DFT results

W2Re2SSe7 in Pm / r2SCAN+D3(BJ) / volume 20.1 Å³ per atom
Ga2TeS in Fmmm / PET-MAD-S 1.6 (machine-learned potential) / volume 25.6 Å³ per atom
BaSrO2 in R-3m, P2/m order / LDA / volume 18.4 Å³ per atom
CoAl in R-3m, +0.75% uniaxial strain along [11-20] / SevenNet-0 (machine-learned potential) / volume 12.8 Å³ per atom
Cd4Se3S in Pm-3m, (001) in-plane biaxial strain of +1% / LDA / volume 21.6 Å³ per atom
Hf5CN4 in R-3m, +0.75% uniaxial deformation along [1-100] / GGA-PBE / volume 11.9 Å³ per atom
Ag2LiScCl6 in Fm-3m, at 3 GPa / r²SCAN / volume 21.4 Å³ per atom
Li2Pd3SN8 in R-3m / GGA-PBE / volume 10.9 Å³ per atom
PbSi2 in C2/m / PET-OMat-S (machine-learned potential) / volume 26.4 Å³ per atom
BaPbZr2O6 in I4mm, +1% uniaxial deformation along [100] / MACE-MPA-0 (machine-learned potential) / volume 15.4 Å³ per atom
CaF2-type PtAl2 / GGA-PBE / volume 17.5 Å³ per atom; vs experiment: volume = 17.20 Å³/atom (diffraction)
ZrCrN2 in P4/mmm / GGA-PBEsol / volume 10.5 Å³ per atom
MnNi3Al2 in P4/mmm / GGA-PBEsol / volume 11.8 Å³ per atom
Co3PtSi4 in R3, -1% uniaxial strain along [0001] / PET-OMat-S (machine-learned potential) / volume 11.8 Å³ per atom
AlIn2GaAs4 in P-42m / GGA-PBEsol / volume 25.4 Å³ per atom
Sn2GeSiO8 in Cmm2, (001) in-plane biaxial strain of +1% / MACE-MPA-0 (machine-learned potential) / volume 10.8 Å³ per atom
CdMgTe2 in P3m1 / LDA / volume 32.4 Å³ per atom
CoPdGe in P-62m / GGA-PBE / volume 13.8 Å³ per atom
Ga2Al3P4As in R3m / MACE-MPA-0 (machine-learned potential) / volume 21.3 Å³ per atom
trigonal Te in P3221, +2.4% uniaxial deformation along [0001] / SevenNet-l3i5+D3(BJ) (machine-learned potential) (remark: doubtful: it relaxed to a cell whose proportions differ from the given one's by over 8%) / volume 31.1 Å³ per atom; vs experiment: unstrained Te (P3221): volume = 33.77 Å³/atom (diffraction)
In6N5P in Cm / GGA-PBE / volume 17.6 Å³ per atom
Na3PaF8 in I4/mmm, -1.2% uniaxial deformation along [001] / GGA-PBEsol / volume 13.4 Å³ per atom; vs experiment: unstrained Na3PaF8 (I4/mmm): volume = 13.79 Å³/atom (diffraction)
Ga4Al4N7P in Cm, (010) in-plane biaxial strain of -1.2% / GGA-PBEsol / volume 11.7 Å³ per atom
A15 Ta3Au in Pm-3n / LDA / volume 16.9 Å³ per atom; vs experiment: volume = 17.78 Å³/atom (diffraction)